Calculated properties

Crystal, Symmetry, System, Theory, Calculated Eg [eV], experiment
cubic Al1 Cu1 Ir1 Pd1, F-43m, -, WC, 0.0, -
rhombohedral As3 Ga4 In1 N2, R3m, at p = 6 GPa, HSE, 0.0, -
Cs2SnCl2I2, I4/mmm, -, GGA-PBEsol, 1.3, optical gap 2.62 eV
hexagonal Ag1 O2 Sc1, P63/mmc, -, LC-ωPBE, 9.1, "Ag1 O2 Sc1 (R-3m): optical gap 3.8 eV (powder, diffuse reflectance)"
Si2CGe, P-4m2, -1.5% uniaxial strain along [100], GGA-PBEsol, 0.0, -
MoAg, P21/m, -, HSE12s+SOC, 0.0, -
orthorhombic As1 B4 P1 Sb2, Pmm2, at p = 12 GPa, r²SCAN, 0.2, -
tetragonal Au2 Ba1 Sr1, P4/mmm, -, HSE12s+SOC, 0.0, -
tetragonal Al1 Cu2 Pt1, P4/mmm, -, r²SCAN, 0.0, -
rhombohedral Ga1 In3 S2 Se2, R3m, "[11-20] axis strained by +3%, remaining dimensions unchanged", rev-vdW-DF2, 0.4, -
tetragonal C1 Ge13, I-4m2, "biaxially strained by +2% in the (001) plane, cell otherwise fixed", HSE, 0.0, -
ZrTi2SnS8, P2/m, +1.5% biaxial strain in the (001) plane, rVV10, 0.0, -